Computed values

Task: estimate the PET-OMat-S (machine-learned potential) result for Cs3RbTe2 (P-4m2).
Answer: elastic tensor component C44 3.40 GPa, νH 0.318, polycrystalline P-wave velocity 2.118 km/s, speed of sound (shear waves, polycrystal) 1.095 km/s and Debye temperature derived from elastic moduli 93.72 K

Task: estimate the rMS-RPBEl result for InNbO4 (Pnc2).
Answer: average volume per atom 12.5 A^3/atom
Experiment gives InNbO4 (P2/c) a volume of 11.96 Å³/atom (diffraction).

Task: estimate the rev-vdW-DF2 result for RbMgCsF4 (I4mm) (on the lattice of RbMgTlF4).
Answer: calculated lowest direct bandgap 6.636 eV

Task: estimate the MS0 result for RbScGeBr6 (P312) (remark: doubtful).
Answer: hole conductivity effective mass (directional harmonic mean) 6.630 mₑ

Task: estimate the M06-SX result for Be2SnSiP4 (I-4) ((001)-plane biaxial strain: +1%).
Answer: calculated band gap 1.84 eV

Task: estimate the HSE06+D3(BJ) result for Hf3SeS5 (R3).
Answer: E_form -1.82 eV/atom

Task: estimate the SevenNet-l3i5 (machine-learned potential) result for copper selenophosphate (Cu3PSe4) (P-43m) (remark: without LO-TO splitting).
Answer: highest phonon wavenumber at q = 0 (without LO–TO splitting) 272 cm⁻¹

Task: estimate the GGA-PBEsol result for stannite-type copper manganese tin selenide.
Answer: frequency of the lowest Γ-point optical mode (negative values denote imaginary frequencies) 53.89 cm⁻¹

Q: What does HSE give for Pd5Sn7 (I4mm) (-3% uniaxial strain along [100])?
A: The calculated band gap is 0.00 eV.

Q: What does HSE give for TaMo5 (Cmmm) (at 15 GPa)?
A: The density of states within about 0.2 eV of the Fermi energy is 0.411 states/eV per atom.

Task: estimate the PET-OMat-S+D3(BJ) (machine-learned potential) result for In4NSbPAs (Cm) ([010] axis strained uniaxially by +1.5%).
Answer: frequency of the lowest Γ-point optical mode (negative values denote imaginary frequencies) 36.06 cm⁻¹

Q: What does B3LYP+SOC give for Mg2Cd5STe6 (R3m) ((0001)-plane biaxial strain: +1.2%)?
A: The calculated band gap is 1.12 eV.

Q: What does GGA-PBEsol give for spinel cadmium indate (Fd-3m) (remark: without LO-TO splitting)?
A: The highest phonon wavenumber at q = 0 (without LO–TO splitting) is 581 cm⁻¹.

Task: estimate the r²SCAN result for Ca2AsF (Pmmn) (remark: without LO-TO splitting).
Answer: highest phonon wavenumber at q = 0 (without LO–TO splitting) 327 cm⁻¹

Task: estimate the evGW0@r2SCAN result for Cd3HgTe4 (R3m) ([1-100] axis strained uniaxially by +0.75%).
Answer: calculated lowest direct bandgap 0.919 eV
In experiments on Cd0.75Hg0.25Te (alloy, F-43m), the optical gap is 1.15 eV (film, electrodeposited as x = 0.72, annealed at 300 C with Hg loss, optical absorption).

Task: estimate the GGA-PBEsol result for La4Se3S3 (Pmc2_1).
Answer: E_form -2.14 eV/atom

Q: What does DFT-LDA give for HfNb3S6 (R-3)?
A: The average volume per atom is 20.0 A^3/atom.

Task: estimate the CAM-B3LYP result for Sn2HfGeN4 (Cm).
Answer: average volume per atom 15.6 A^3/atom

Task: estimate the HSE result for InGa2Al2Sb5 (I-4m2).
Answer: calculated band gap 0.98 eV

Task: estimate the WC result for Na4Be4AsP3 (I4mm).
Answer: calculated lowest direct bandgap 1.527 eV

Q: What does PET-OMat-S (machine-learned potential) give for HfPdNiCu (Pmmm)?
A: The incompressibility is 161 GPa.

Q: What does HSE give for RaSrSe2 (R-3m)?
A: The calculated band gap is 2.98 eV.

Task: estimate the sX-LDA result for Hg2SeTe (Pmmn) (with the lattice vectors of Sn2SeTe).
Answer: calculated band gap 0.00 eV

Q: What does GGA-PBEsol give for K2NbO3F (I4mm) (remark: without LO-TO splitting)?
A: The highest phonon wavenumber at q = 0 (without LO–TO splitting) is 781 cm⁻¹.